ordered Na0.5Li1.5CO3 (C2/m) (under 12 GPa pressure) was studied in GLLB-SC, where its electron effective mass equals 2.07 mₑ.
Experimentally, TiSe (P63/mmc) has a volume of 17.06 Å³/atom (diffraction). Within DFT (PBEsol), titanium(II) selenide (TiSe) (P6_3/mmc) is found to have a V/N of 16.5 Å3/atom.
Within DFT (PBEsol), InGa2Sb3 (Imm2) (+2% biaxial strain in the (001) plane) is found to have a lattice parameter a of 4.505 Å, a b-axis lattice constant of 13.52 Å, a c-axis length of 6.124 Å, a crystal density of 5.518 g cm⁻³, an average nearest-neighbor distance ⟨d_NN⟩ of 2.690 Å and a shortest bond length from Sb to its first coordination sphere of 2.666 Å.
Within MACE-MPA-0 (machine-learned potential), RuWCrN3 (P3m1) is found to have an E_f of -0.08 eV atom⁻¹.
Within DFT (PBE), Cd3MnAs2I2 (P3m1) (uniaxial [1-100] strain of -1%) is found to have a calculated band gap E_g of 0.00 eV.
NbWO4 (Cmmm) was studied in DFT (PBE), where its E_f equals -2.19 eV atom⁻¹.
Within PBE+U, GdRh6Si4 (P-6m2) is found to have a V/N of 14.7 Å3/atom.
Within DFT (PBEsol), Ga2AsBi (P-4m2) (on the lattice of In2AsBi) is found to have a N(E) within ~0.2 eV of E_F of 0.473 states/eV per atom and a Fermi velocity averaged over the Fermi surface of 8.369 10⁵ m/s.
Within DFT-LDA, lanthanum digermanide (LaGe2) (P6/mmm) is found to have a V/N of 22.9 Å3/atom.
Within DFT (PBEsol), PbSiC2 (P-4m2) is found to have a calculated lowest direct band-gap energy E_dir of 1.151 eV.
Within revPBE, CaBe2CS (P3m1) is found to have a calculated lowest direct band-gap energy E_dir of 2.209 eV.
SrAlS2F (P4/mmm) was studied in DFT (r2SCAN), where its calculated lowest direct band-gap energy E_dir equals 1.359 eV.
Within DFT (PBE), VMoS2Se2 (P-6m2) (+2.4% (0001) biaxial strain) is found to have a net magnetization of 0.16 μ_B/atom.
Within SevenNet-0 (machine-learned potential), RbNaHI (P4mm) (uniaxial [001] strain of +1%) is found to have a strain energy of 0.202 meV atom⁻¹ and a uniaxial stress (+ tensile, − compressive) of 0.179 GPa.
MnNi4Co5 (P3m1) (-3% uniaxial strain along [1-100]) was studied in DFT (PBEsol), where its N(E) within ~0.2 eV of E_F equals 1.244 states/eV per atom, its spin polarization near the Fermi level equals -44.34 %, its maximum spin magnetic moment on a single atom equals 1.692 Bohr magnetons, its strain energy equals 9.418 meV atom⁻¹ and its uniaxial stress (+ tensile, − compressive) equals -9.894 GPa.
Within DFT (PBE), β-GaAlO3 (C2/m) (-1.5% uniaxial strain along [010]) is found to have a directional harmonic mean hole mass ⟨1/m_h*⟩⁻¹ of 3.972 mₑ, a strain energy of 2.234 meV atom⁻¹ and a uniaxial stress (+ tensile, − compressive) of -4.465 GPa.